Crystal & Space group & System & Method & Remark & Result & expt. \\
\hline
MoSeTe & #186 & - & PET-OMat-S+D3(BJ) (machine-learned potential) & - & K$_0$ 57 GPa & - \\
CrTe (chromium(II) telluride) & - & (10$\bar{1}$0)-oriented slab, ca. 10 Å thick, outermost tellurium exchanged for sulfur & DFT-LDA & - & average DOS within approximately ±0.2 eV of the Fermi level 0.721 states/eV per atom; spin polarisation in the vicinity of the Fermi level 35.80 %; maximum atom-resolved spin moment 3.623 Bohr magnetons & - \\
Sc$_2$S$_2$Se & #119 & (100) slab, 5.7 Å thick layer & DFT-LDA & - & mean NN distance 2.410 angstrom; film thickness t from the outermost nuclear positions 6.476 angstrom; shortest interatomic distance d$_{min}$ 2.223 angstrom & - \\
Mg$_2$ZnCdCl$_8$ & #2 & - & PBE+D3(BJ) & - & ΔH$_f$ -1.60 eV/atom & - \\
2H-indium(III) arsenide & - & - & GGA-PBE & doubtful: it includes the strain energy of another functional's geometry & ΔH$_f$ -0.23 eV/atom & InAs (F-43m): formation enthalpy = -13.5 kcal/mol (298 K) \\
MgGeN$_2$ (magnesium germanium nitride) & #156 & (11$\bar{2}$0) slab, 9.7 Å thick layer & PBE+D3(BJ) & - & conduction band minimum below the vacuum level 3.88 eV & - \\
Cd$_3$ZnSSe$_3$ & #160 & neutral point defect v$_{Se}$, 32-atom supercell & GGA-PBE & - & mean outward relaxation of the nearest neighbours around the defect -0.282 angstrom; largest displacement magnitude among host-lattice atoms 0.668 angstrom & - \\
GaAl$_3$As$_3$Bi & #160 & (11$\bar{2}$0) slab, 6.2 Å thick layer & HSE & - & E$_{vac}$ − E$_{VBM}$ 5.25 eV & - \\
NbWCN & #156 & (11$\bar{2}$0) slab, 5.8 Å thick layer & DFT-LDA & - & work function 4.18 eV & - \\
InGaN$_2$ & #122 & (110) slab, 6.8 Å thick layer & r²SCAN & - & E$_{vac}$ − E$_{VBM}$ 5.59 eV & - \\
Mg5Au & R32 & Pt substituting for Au, 1 in 4 & rVV10 & doubtful & average DOS within approximately ±0.4 eV of the Fermi level 0.347 states/eV per atom & - \\
NbW$_4$ & #139 & (110) slab, 9.0 Å thick layer & PET-OMAD-S (machine-learned potential) & - & surface formation energy 3.23 J m⁻² & - \\
Cs$_2$Pb$_2$I$_3$ClBr$_2$ & #69 & - & PBE+D3 & - & volume per atom 45.7 Å³ per atom & - \\
IrCuAl$_2$ & #47 & point defect Si$_{Al}$, doped with 25% silicon and biaxially strained by -3% in the (100) plane & GGA-PBEsol & - & average DOS within approximately ±0.4 eV of the Fermi level 0.360 states/eV per atom & - \\
CdGa2GeN4 & I-4 & neutral Ge-on-Cd antisite, 32-atom cell, from the pure elements & GGA-PBEsol & - & defect formation enthalpy ΔH$_f$ 1.70 eV & - \\
Ag$_6$InSn & #123 & - & GGA-PBEsol & doubtful & average DOS within approximately ±0.4 eV of the Fermi level 0.260 states/eV per atom & - \\
Mg$_4$ZnS$_5$ & #12 & (100) slab, 5.3 Å thick layer & GGA-PBE & - & theoretical direct gap E$_g$,dir 1.574 eV & - \\
Ge3Si3N8 & P-6 & - & GGA-PBE & - & lattice parameter along the a axis 7.891 angstrom; length of lattice vector c 3.017 angstrom & - \\
stage-1 LiC$_6$ & - & point defect Cu$_{Li}$, (0001)-oriented, in-plane biaxial strain of -3%, 1 of 6 sites doped & GGA-PBE & - & average DOS within approximately ±0.4 eV of the Fermi level 0.161 states/eV per atom & - \\
D019 Fe$_3$Ga & #194 & (0001) slab, 8.2 Å thick layer & PW91 & - & work function 4.64 eV & - \\
zinc-blende InP & F-43m & - & DFT-LDA & - & volume per atom 24.7 Å³ per atom & volume = 25.41 Å³/atom (diffraction) \\
GeSi$_5$C$_6$ & #156 & neutral point defect v$_{C}$ (site 1 of 6), vs. pure elements, 48 atoms/cell & SevenNet-0 (machine-learned potential) & - & defect formation enthalpy ΔH$_f$ 1.10 eV & - \\
Zn4CdS4Se & Cm & - & Stillinger-Weber (force field) & - & transverse sound velocity v$_t$ of the polycrystalline aggregate 2.645 km/s; Debye characteristic temperature from elastic data 317.2 K & - \\
BiSbSTe$_2$ & #160 & freestanding sheet, 1-layer-thick film & PET-OMat-S+D3(BJ) (machine-learned potential) & - & ΔH$_f$ -0.20 eV/atom & - \\